Simulation summary

As measured, TiO2 (I41/amd) has a band gap of 3.3 eV (anatase, 298 K, stated as direct). At the GW (G0W0 from PBE) level, anatase (titanium(IV) oxide) shows a calculated VBM–CBM gap of 3.64 eV. According to DFT (PBEsol), Mn₂LaSi₂ [I4/mmm] ((001) biaxial strain, ε = -1.5%) has a calculated VBM–CBM gap of 0.00 eV. According to PBE+D3(BJ), Re₂Mo₂S₅Se₃ [Pm] (+3% [010]/[001] shear strain) has a calculated VBM–CBM gap of 0.00 eV. Measurements on ZnSe (F-43m) find a band gap of 2.7 eV (p-type). According to HSE06@PBE, 4H-ZnSe [P63mc] has a calculated VBM–CBM gap of 2.13 eV. Experimentally, Pb2RbCl5 (monoclinic, P21/c) at ambient pressure has a band gap of 4.83 eV. At the PW91 level, Pb₂RbCl₅ [I4/mcm] (3 GPa) shows a calculated VBM–CBM gap of 3.63 eV. According to DFT (PBE), MnVCS [P3m1] (+2.4% biaxial strain in the (0001) plane) has a calculated VBM–CBM gap of 0.00 eV. At the HSE06@PBE level, Al₂YLaO₆ [P4/mmm] shows a calculated VBM–CBM gap of 4.86 eV. At the HSE06@PBE level, mercurous tellurite [Pma2] (1 GPa) (remark: doubtful: the step to a band edge, which was taken from another method's bands, may not hold here) shows a calculated VBM–CBM gap of 2.70 eV. At the LDA (VWN) level, ReNbS₂Se₂ [R3m] ((0001) biaxial strain, ε = +2%) shows a calculated VBM–CBM gap of 0.00 eV. According to HSE06@PBE, orthorhombic dicadmium stannate has a calculated VBM–CBM gap of 1.77 eV. According to SCAN, Nb₂TaZrN₄ [R-3m] has a calculated VBM–CBM gap of 0.00 eV. Experimentally, Ga0.75Al0.25N (alloy, P63mc) has a band gap of 3.95 eV (film, 106 nm, 300 K, spectroscopic ellipsometry). According to r2SCAN meta-GGA, ordered Ga₀.₇₅Al₀.₂₅N [P3m1] has a calculated VBM–CBM gap of 2.79 eV. At the HSE06 hybrid DFT level, B1 sodium hydride shows a calculated VBM–CBM gap of 4.87 eV. In the lab, CdCr2S4 (Fd-3m) shows an optical gap of 1.6 eV (spinel, 298 K). According to r2SCAN meta-GGA, spinel cadmium thiochromite has a calculated VBM–CBM gap of 1.32 eV. According to HSE06@PBE, α-aluminum orthoarsenate (in the AlPO₄ lattice) has a calculated VBM–CBM gap of 6.28 eV. In the lab, Ga2PAs (alloy, F-43m) shows a band gap of 2.0 eV (300 K). According to HSE06 hybrid DFT, CuAu-ordered Ga2PAs [P-4m2] has a calculated VBM–CBM gap of 1.90 eV. At the DFT (PBEsol) level, Pt₃Zn₂La [Cmmm] (uniaxial strain ∥ [010]: -0.8%) shows a calculated VBM–CBM gap of 0.00 eV. According to DFT (PBE), SnPbRb₂I₆ [P4/mmm] has a calculated VBM–CBM gap of 0.84 eV. At the HSE06+D3(BJ) level, Hg₂Cd₄SSe₅ [P3m1] ((11-20) biaxial strain, ε = +0.8%) shows a calculated VBM–CBM gap of 0.61 eV. According to DFT (PBE), Mo₂NbTa₂C₅ [I4/mmm] ((001) biaxial strain, ε = -3%) has a calculated VBM–CBM gap of 0.00 eV. At the DFT (PBE) level, an ultrathin sheet of ZrTiSe₂Te₂ shows a calculated VBM–CBM gap of 0.00 eV. Experiment gives unstrained Ba2YNbO6 (Fm-3m) a band gap of 3.8 eV (powder, diffuse reflectance). At the HSE06@PBE level, cubic double perovskite barium yttrium niobate (uniaxial strain ∥ [111]: +0.75%) shows a calculated VBM–CBM gap of 4.80 eV. At the r²SCAN+rVV10 level, InB2N3 [Fmm2] shows a calculated VBM–CBM gap of 0.00 eV. Experimentally, unstrained SiO2 (hexagonal, P3121) has a band gap of 8.9 eV (direct). According to HSE06@PBE, silicon(IV) oxide [P6₄22] (uniaxial strain ∥ [1-100]: -0.75%) has a calculated VBM–CBM gap of 7.45 eV. At the PBE+D3(BJ) level, RbGeBr₂I [P4/mmm] shows a calculated VBM–CBM gap of 0.23 eV. At the DFT (PBE) level, ordered Hf₀.₆Ti₀.₄N [R-3m] (uniaxial strain ∥ [0001]: -2%) shows a calculated VBM–CBM gap of 0.00 eV. At the HSE06@PBE level, Al₂In₂As₂SbP [P1] shows a calculated VBM–CBM gap of 0.92 eV. Experiment gives unstrained BaTiO3 (P4mm) a band gap of 3.25 eV. At the DFT (PBE) level, tetragonal barium metatitanate [P4mm] (biaxially strained by +1.5% in the (100) plane, cell otherwise fixed) shows a calculated VBM–CBM gap of 1.71 eV. When Si0.5Ge0.5 (alloy, amorphous) is measured, the optical gap is 1.45 eV (film, hydrogenated a-Si,Ge:H, about 50 at.% Ge, glow discharge, Tauc plot). According to GFN1-xTB (tight binding), ordered Si₀.₅Ge₀.₅ [Pm] ((001) biaxial strain, ε = +2%) (remark: doubtful: the gap is so narrow that the bands may be crossed or inverted) has a calculated VBM–CBM gap of 0.09 eV. According to HSE06 hybrid DFT, HfAl₂BaO₆ [P4/mmm] (1.5 GPa) has a calculated VBM–CBM gap of 3.46 eV. According to GW (G0W0 from PBE), SnGeSi₂O₈ [Cmm2] has a calculated VBM–CBM gap of 4.81 eV. At the DFT (PBE) level, InY₃N₄ [Pm-3m] (in the Sc₃InN₄ lattice) shows a calculated VBM–CBM gap of 0.41 eV.